Computed values

r²SCAN run on MgZn₂WN₄ (magnesium zinc tungsten nitride) (I4̄2m) finished: V/N = 12.4 Å³ per atom
HISS run on K₂PbSnCl₆ (potassium lead tin chloride) (R3) finished: calculated VBM–CBM gap = 3.98 eV
LDA run on AsB₃InN₃ (R3m) (remark: doubtful: it includes the strain energy of another functional's geometry) finished: E_form = -0.22 eV/atom
HSE06 run on AsAu₄Ca₄P₃ (Fmm2) finished: calculated VBM–CBM gap = 0.00 eV
mBEEF run on intermetallic MgLaAg₂ (R3̄m) finished: E_form = -0.36 eV/atom
LDA run on SrMgAg₂Si₂ (strontium magnesium silver silicide) (P3̄m1) finished: density of states within about 0.2 eV of the Fermi energy = 0.408 states/eV per atom
PBEsol run on SrAlGaSe₄ (strontium aluminum gallium selenide) (Ama2) finished: E_form = -1.15 eV/atom
r²SCAN run on Cd₄Ge₃SiSr₄ (I4mm), lattice fixed to that of Ca₄Cd₄SiGe₃ (remark: without LO-TO splitting) finished: ω_max(Γ) = 253 cm-1
HSE06 run on intermetallic Ti₃Mn (Immm), at 1.5 gigapascals finished: calculated VBM–CBM gap = 0.00 eV
PBEsol run on Sc3NiCu2 (Cmmm), +1.5% biaxial strain in the (001) plane finished: V/N = 16.3 Å³ per atom
PBEsol+DMFT run on SrHfNiAs₂ (strontium hafnium nickel arsenide) (I4̄m2) finished: largest screened d-shell local moment in the paramagnetic phase = 0.039 μ_B, largest instantaneous d-electron local moment = 0.988 μ_B
PBEsol run on delafossite silver indium oxide (R3̄m), biaxial ε_∥ = +0.8%, (112̄0) plane finished: energy relative to the unstrained structure = 1.322 meV atom⁻¹, average in-plane stress (tensile positive) = 2.018 GPa
r²SCAN run on LiNbO3-type zinc metatitanate, -4.5% [0001] uniaxial strain finished: energy relative to the unstrained structure = 14.28 meV atom⁻¹, uniaxial tensile stress (negative in compression) = -9.883 GPa
vdW-DF-cx run on WOF₄ (tungsten(VI) oxytetrafluoride) (I4) finished: lowest zone-centre optic mode frequency (negative when imaginary) = 115.0 cm-1
PBEsol run on ilmenite NiTiO3 (R-3), +4.5% uniaxial strain along [1-100] (remark: not the ground state) finished: lowest zone-centre optic mode frequency (negative when imaginary) = 186.3 cm-1
G0W0+BSE run on NaAgF₆ (sodium silver fluoride) (R3̄), +2% [11̄00] uniaxial strain, lateral dimensions fixed finished: binding energy of the lowest zero-momentum exciton = 3.880 eV
PBEsol run on Cd₃MgS₂Se₂ (Cmm2) finished: bulk elastic modulus = 55 GPa
WC run on TaNbCo₄B₄ (tantalum niobium cobalt boride) (Cmmm) finished: density of states within about 0.4 eV of the Fermi energy = 0.600 states/eV per atom
SevenNet-l3i5 (machine-learned potential) run on CO₅Zr₆ (P4/mmm) finished: c44 = 60.78 GPa, Poisson's ratio (Voigt–Reuss–Hill average) = 0.346, longitudinal wave velocity of the polycrystalline aggregate = 6.978 km s⁻¹, polycrystalline transverse sound velocity = 3.383 km s⁻¹, Debye temperature from elastic constants = 478.0 K
PBEsol run on intermetallic Li₃CeBi₂ (P3̄m1), biaxial ε_∥ = +1.5%, (101̄0) plane finished: V/N = 23.5 Å³ per atom [lab value: unstrained Li3CeBi2 (P-3m1): volume = 23.63 Å³/atom (200 K, diffraction)]
LDA run on CsF₆Ge₂Rb (Pm) finished: E_form = -2.71 eV/atom
rVV10 run on GeSbSe₃ (R3m), lattice fixed to that of GeSbTe₃ finished: lowest zone-centre optic mode frequency (negative when imaginary) = -26.87 cm-1
r²SCAN run on Se₃Sn₄Te (R3̄m), biaxial ε_∥ = +1.5%, (0001) plane (remark: without LO-TO splitting) finished: ω_max(Γ) = 151 cm-1
r²SCAN run on O₅SiW (C2/c) finished: CBM effective mass = 1.05 m₀